Calculated properties

Task: estimate the PBE result for N_O (next to 2 W) in K2ZrWO6 (P4/mmm, No. 123) (x_N = 8.33%) (remark: doubtful).
Answer: density of states within about 0.4 eV of the Fermi level 0.229 states/eV per atom

Q: What does PBE give for Mg_Li in NiCu2Li (P4/mmm, No. 123) (1 in every 8 substituted)?
A: The density of states within about 0.4 eV of the Fermi level is 0.444 states/eV per atom.

Task: estimate the LDA result for Mo3VS8 (Pmm2, No. 25).
Answer: density of states within about 0.4 eV of the Fermi level 0.242 states/eV per atom

Q: What does LDA give for S_As in GaAlNAs (R3m, No. 160) (1 in every 7 substituted)?
A: The density of states within about 0.4 eV of the Fermi level is 0.101 states/eV per atom.

Q: What does r2SCAN+rVV10 give for W substituting for Mo in TaMoS4 (P-6m2) (under +1% of biaxial strain in the (0001) plane, 1 in 4)?
A: The density of states within about 0.4 eV of the Fermi level is 0.321 states/eV per atom.

Q: What does PBEsol give for LiMnAs (P4/nmm, No. 129)?
A: The density of states within about 0.4 eV of the Fermi level is 0.483 states/eV per atom, the spin polarisation near the Fermi level is 4.47 % and the largest spin moment on one atom is 1.665 μB.
Experiment gives LiMnAs (tetragonal, antiferromagnetic, P4/nmm) an ordered moment of 3.72 μB (for Mn, 1.6 K, neutron powder diffraction).

Task: estimate the LDA result for Ta3VSe8 (C2/m, No. 12).
Answer: density of states within about 0.4 eV of the Fermi level 0.444 states/eV per atom

Q: What does PBE+D3(BJ) give for CaAg (Cmcm)?
A: The density of states within about 0.4 eV of the Fermi level is 0.557 states/eV per atom.

Q: What does PBEsol give for BePbAsP (R3m, No. 160)?
A: The density of states within about 0.4 eV of the Fermi level is 0.143 states/eV per atom.

Task: estimate the r2SCAN+rVV10 result for VSeS (P-6m2, No. 187).
Answer: density of states within about 0.4 eV of the Fermi level 0.220 states/eV per atom, spin polarisation near the Fermi level -21.16 % and largest spin moment on one atom 0.959 μB

Task: estimate the r2SCAN result for a two-dimensional crystal of PdTa2S4Se2.
Answer: density of states within about 0.4 eV of the Fermi level 0.140 states/eV per atom

Q: What does r2SCAN+rVV10 give for Ni4AuCuSn2 (R-3m)?
A: The density of states within about 0.4 eV of the Fermi level is 0.519 states/eV per atom.

Task: estimate the r2SCAN result for fully lithiated graphite (LiC6).
Answer: density of states within about 0.4 eV of the Fermi level 0.150 states/eV per atom

Q: What does LDA give for TaWMo2S8 (P3m1)?
A: The density of states within about 0.4 eV of the Fermi level is 0.187 states/eV per atom.

Q: What does r2SCAN give for N_O (next to 2 W) in RuWO5 (Amm2, No. 38) (doped with 20% nitrogen, biaxially strained by +0.75% in the ordered crystal's own (100) plane)?
A: The density of states within about 0.4 eV of the Fermi level is 0.387 states/eV per atom.

Task: estimate the PBE result for Si4Ge3C (P-43m, No. 215).
Answer: density of states within about 0.4 eV of the Fermi level 0.082 states/eV per atom

Q: What does rev-vdW-DF2 give for neutral V_C (site 1 of 2) in ordered Ge0.5Si4.5C (P1, No. 1) (periodic cell with 24 atoms)?
A: The density of states within about 0.4 eV of the Fermi level is 0.147 states/eV per atom.

Task: estimate the PBEsol result for P_C in rock-salt vanadium carbide (Fm-3m, No. 225) (1 in every 16 substituted).
Answer: density of states within about 0.4 eV of the Fermi level 0.504 states/eV per atom

Task: estimate the r2SCAN+rVV10 result for neutral Ti_Mn in Ti2MnCo (Fm-3m, No. 225) (periodic cell with 32 atoms).
Answer: density of states within about 0.4 eV of the Fermi level 0.555 states/eV per atom

Task: estimate the AM05 result for a neutral Pd-on-Se antisite in PdSbSe (P213) (24-atom cell).
Answer: density of states within about 0.4 eV of the Fermi level 0.418 states/eV per atom

Task: estimate the PW91 result for B2 ScCu (Pm-3m).
Answer: density of states within about 0.4 eV of the Fermi level 0.823 states/eV per atom

Q: What does PBE give for neutral Sb_Ni in La2NiZnSb4 (P-4m2, No. 115) (periodic cell with 32 atoms)?
A: The density of states within about 0.4 eV of the Fermi level is 0.403 states/eV per atom.

Task: estimate the PBE result for Sb_Sn in SnCoO2 (R-3m, No. 166) (1 in every 7 substituted).
Answer: density of states within about 0.4 eV of the Fermi level 0.333 states/eV per atom

Q: What does rSCAN give for a neutral Ge interstitial in BeGeAsP (Pm) (32-atom cell)?
A: The density of states within about 0.4 eV of the Fermi level is 0.167 states/eV per atom.